{"compound": "PbCo2Fe", "space_group": "Fm-3m, No. 225", "method": "SevenNet-0 (machine-learned potential)", "E_form [eV per atom]": 0.32}
{"compound": "In2Bi2BaO7", "space_group": "R32, No. 155", "method": "DFT (PBEsol)", "E_form [eV per atom]": -1.56}
{"compound": "ZnK2Cl2Br2", "space_group": "I4/mmm, No. 139", "method": "r2SCAN meta-GGA", "E_form [eV per atom]": -1.76}
{"compound": "Mg2HgZn2Te5", "space_group": "I-4m2", "method": "DFT (PBEsol)", "E_form [eV per atom]": -0.50}
{"compound": "Bi3CoRh4La2", "space_group": "P-4m2, No. 115", "method": "MACE-MPA-0 (machine-learned potential)", "E_form [eV per atom]": -0.42}
{"compound": "SnCs2F2I4", "space_group": "I4/mmm, No. 139", "method": "DFT (PBEsol)", "E_form [eV per atom]": -1.62}
{"compound": "Sn3Au2", "space_group": "P6_3/mmc, No. 194", "method": "r2SCAN meta-GGA", "E_form [eV per atom]": -0.09}
{"compound": "Sc4ZrHg", "space_group": "P4/mmm", "method": "rev-vdW-DF2", "remark": "doubtful: it includes the strain energy of another functional's geometry", "E_form [eV per atom]": -0.13}
{"compound": "Al4Au2PtPdSr2", "space_group": "Amm2, No. 38", "method": "r2SCAN+SOC", "remark": "doubtful: it includes the strain energy of another functional's geometry", "E_form [eV per atom]": -0.82}
{"compound": "MoAg2O4", "space_group": "Fd-3m, No. 227", "expt.": "formation enthalpy = -840.9 kJ/mol, or -1.245 eV per atom", "method": "AM05", "remark": "doubtful: it includes the strain energy of another functional's geometry", "E_form [eV per atom]": -1.14}
{"compound": "Ca2SiS4", "space_group": "P21/m", "method": "PET-OMat-S (machine-learned potential)", "E_form [eV per atom]": -1.50}
{"compound": "Hf2La4O", "space_group": "I4/mmm, No. 139", "method": "MACE-MPA-0 (machine-learned potential)", "E_form [eV per atom]": -0.45}
{"compound": "Cs2NiF4", "space_group": "I4/mmm", "method": "WC", "remark": "doubtful: it includes the strain energy of another functional's geometry", "E_form [eV per atom]": -2.30}
{"compound": "SnTlCsF6", "space_group": "P312, No. 149", "method": "DFT-LDA", "remark": "doubtful: it includes the strain energy of another functional's geometry", "E_form [eV per atom]": -2.61}
{"compound": "V3IrN", "space_group": "Pm-3m", "method": "MACE-MPA-0 (machine-learned potential)", "E_form [eV per atom]": -0.78}
{"compound": "Pd5Ge", "space_group": "C2/m, No. 12", "method": "r2SCAN meta-GGA", "E_form [eV per atom]": -0.32}
{"compound": "CsGeSbI6", "space_group": "P312, No. 149", "method": "HSE06 hybrid DFT", "E_form [eV per atom]": -0.73}
{"compound": "CaAl2Sb", "space_group": "P4/mmm", "method": "r2SCAN+SOC", "E_form [eV per atom]": -0.23}
{"compound": "In3Co2Ni6Pd", "space_group": "P3m1, No. 156", "method": "DFT (PBEsol)", "E_form [eV per atom]": 0.05}
{"compound": "Co7V", "space_group": "P-6m2, No. 187", "method": "SCAN+rVV10", "remark": "doubtful: it includes the strain energy of another functional's geometry", "E_form [eV per atom]": -0.01}
{"compound": "NbBiBa2O6", "space_group": "P-1, No. 2", "method": "DFT-LDA", "remark": "doubtful: it includes the strain energy of another functional's geometry", "E_form [eV per atom]": -3.00}
{"compound": "CoPt2Mn", "space_group": "I4/mmm, No. 139", "method": "r2SCAN-L", "remark": "not the ground state; doubtful: it includes the strain energy of another functional's geometry", "E_form [eV per atom]": -0.24}
{"compound": "Hg2Ca3As4", "space_group": "C2/m, No. 12", "method": "DFT (PBEsol)", "E_form [eV per atom]": -0.74}
{"compound": "BiNb2S6", "space_group": "C2/m, No. 12", "method": "MACE-MPA-0 (machine-learned potential)", "remark": "doubtful: it relaxed to a cell whose proportions differ from the given one's by over 8%", "E_form [eV per atom]": -0.64}
{"compound": "SnGeSeTe", "space_group": "Pmmm, No. 47", "method": "HSE06 hybrid DFT", "remark": "doubtful: it includes the strain energy of another functional's geometry", "E_form [eV per atom]": -0.14}
{"compound": "NaCl-type InSe", "expt.": "InSe (phase not stated): formation enthalpy = -28 kcal/mol (298 K)", "method": "RPA@r2SCAN", "E_form [eV per atom]": -0.51}
{"compound": "Re3Ge", "space_group": "I4/mmm", "method": "r2SCAN meta-GGA", "E_form [eV per atom]": 0.40}
{"compound": "InAgAu2Co", "space_group": "P3m1, No. 156", "method": "OFR2", "remark": "doubtful: it includes the strain energy of another functional's geometry", "E_form [eV per atom]": 0.13}
{"compound": "BeHgZn2S4", "space_group": "R3m", "method": "r2SCAN meta-GGA", "E_form [eV per atom]": -0.77}
{"compound": "SnAl4Pt", "space_group": "P4/mmm, No. 123", "method": "HSE06 hybrid DFT", "E_form [eV per atom]": -0.46}
{"compound": "WCo4Pt", "space_group": "F-43m", "method": "HSE06 hybrid DFT", "remark": "doubtful", "E_form [eV per atom]": -0.08}
{"compound": "Tl2Ni2PtIrTi2", "space_group": "P-4m2, No. 115", "method": "r2SCAN meta-GGA", "E_form [eV per atom]": -0.21}